Calculated properties

## Se3 Y2 (C2/c), keeping the Sc2Se3 lattice
evGW0@r2SCAN results
theoretical min. direct gap: 1.689 eV

## CaHe2HfF6 (Fm-3m)
r²SCAN results
theoretical min. direct gap: 8.508 eV

## AuCuF6 (R-3), +3% shear strain between [0001] and [11-20]
DFT-LDA results
remark: doubtful: the gap is so narrow that the bands may be crossed or inverted
theoretical min. direct gap: 0.311 eV

## Cs2 I6 Li1 Y1 (Fm-3m)
LDA (VWN) results
theoretical min. direct gap: 2.903 eV

## SnSi5 (P3m1)
MN15 results
theoretical min. direct gap: 2.214 eV

## Hf1 Se2 Te2 Zr1 (Cm), biaxial ε∥ = +3%, (100) plane
rVV10 results
remark: doubtful: the gap is so narrow that the bands may be crossed or inverted
theoretical min. direct gap: 0.099 eV

## Ag2 Cl6 Cs1 Y1 (R-3)
r2SCAN+SOC results
theoretical min. direct gap: 3.758 eV

## BeCd2Te3 (P3m1), -1.2% biaxial strain in the (0001) plane
DD-r2SCANH+SOC results
theoretical min. direct gap: 1.884 eV

## Al2 As2 In1 N1 (Imm2), biaxial ε∥ = -1.5%, (100) plane
HSE results
theoretical min. direct gap: 1.025 eV
elastic strain energy: 5.373 meV atom⁻¹
mean in-plane stress σ∥ (positive = tensile): -2.945 GPa

## Cd4Pb2Se5Te (P3m1), at 0.5 GPa
r2SCAN+rVV10 results
theoretical min. direct gap: 0.596 eV

## O1 Se1 Zr1 (P4/nmm)
v2-sregTM results
theoretical min. direct gap: 0.815 eV

## Pb3ZnS2Se2 (R3m), on the lattice of Pb3CdS2Se2
HSE results
theoretical min. direct gap: 1.006 eV

## LaYS3 (Cmcm)
HSE results
theoretical min. direct gap: 2.066 eV
experiment: LaYS3 (P21/m): band gap = 2.0 eV (at an unstated temperature)

## Fr2SnCl4 (I4/mmm)
GGA-PBEsol results
theoretical min. direct gap: 1.347 eV

## SrVNO2 (Ima2), on the lattice of SrNbNO2
GW (G₀W₀@r2SCAN) results
theoretical min. direct gap: 3.018 eV

## Bi2 O1 Se2 (Cmc21), keeping the Bi2OS2 lattice
PBEsol+D3(BJ) results
theoretical min. direct gap: 0.963 eV